[HSE] CuSb (copper antimonide) (space group P2₁/m): density of states within about 0.2 eV of the Fermi level = 0.328 states/eV per atom, mean Fermi velocity = 11.48 10⁵ m/s
[HLE17] Ge₂H₆O₂Te (space group Cmcm): calculated band gap = 2.81 eV
[evGW0@PBEsol] NaF₅ (sodium fluoride) (space group I4₁/amd), at 10 GPa: calculated smallest direct gap = 1.784 eV, median energy of the optical transitions = 2.112 eV
[HSE] Ni-Au-Cu-In compound Ni₂AuCuIn₈ (space group P422), +0.75% shear strain between [001] and [110]: calculated band gap = 0.00 eV
[GGA-PBEsol] Ag₃PS₄ (space group Pmn2₁), +6.75% shear strain between [001] and [010]: hole mass (harmonic mean over directions) = 0.843 m_e, energy relative to the unstrained cell = 3.919 meV/atom, shear stress = 0.896 GPa
[r²SCAN] InGa₂P₂Sb (space group Imm2), +0.5% biaxial strain in the (010) plane: calculated band gap = 0.34 eV
[SCAN+rVV10] CdMnSSe (space group Pmm2), no spin (remark: doubtful: it includes the strain energy of another functional's geometry): energy relative to the ferromagnetic start = 2285 meV per Mn atom
[GGA-PBEsol] ZrGaAl2 (space group I4/mmm): volume = 17.2 Å³ per atom
[HSE] Pd-Al compound Pd₃Al (space group Cmmm): calculated band gap = 0.00 eV
[HSEsol] YNb2Al4 (space group I4/mmm): volume = 18.1 Å³ per atom
[GGA-PBEsol] K₂CaPbBr₆ (potassium calcium lead bromide) (space group Fm3̄m) (remark: doubtful): electron effective mass = 0.41 electron masses
[N12] CdHg₃STe₃ (space group Amm2): formation energy = -0.16 eV per atom
[MACE-MPA-0 (machine-learned potential)] Na₂ScTiO₄ (sodium scandium titanium oxide) (space group P2/m), +2.4% biaxial strain in the (001) plane: volume = 11.9 Å³ per atom
[TASK] BaSe₂S (space group P4̄2₁m): hole mass (harmonic mean over directions) = 1.094 m_e
[GGA-PBEsol] Sc₅Pt₄Si (scandium platinum silicide) (space group P4/mmm): formation energy = -1.07 eV per atom
[GGA-PBEsol] CsCN (space group Pmmn) (remark: without LO-TO splitting): highest zone-center phonon = 2107 cm⁻¹
[LDA] Ta₂MoWS₈ (tantalum molybdenum tungsten sulfide) (space group Pmm2): density of states within about 0.4 eV of the Fermi level = 0.473 states/eV per atom
[r²SCAN+rVV10] AgCN (space group R3m): volume = 16.7 Å³ per atom
[rVV10] C₄H₈N₁₀O₈ (space group P1̄), +1.6% biaxial strain in the (010) plane: volume = 9.8 Å³ per atom; vs observed: unstrained C4H8N10O8 (P-1): volume = 9.79 Å³/atom (296 K, diffraction)
[GGA-PBEsol] Re-Ru-Fe-Al compound ReRuFeAl (space group F4̄3m): density = 11.77 g/cm³, mean distance to the nearest neighbour = 2.569 Å, lattice constant a = 5.933 Å, mean distance from the Re site to its 8 nearest neighbours = 2.569 Å
[HLE17] InAt (space group Fm3̄m): hole mass (harmonic mean over directions) = 0.316 m_e
[SOGGA] Li₂RaGeSe₄ (space group I4̄2m): electron effective mass = 0.38 electron masses
[r²SCAN] CrCo4Ga3 (space group Pmmm) (remark: doubtful): volume = 11.7 Å³ per atom
[HSE06+D3] GeF₄ (space group I4̄3m), at 3 GPa: calculated smallest direct gap = 8.175 eV, median energy of the optical transitions = 16.41 eV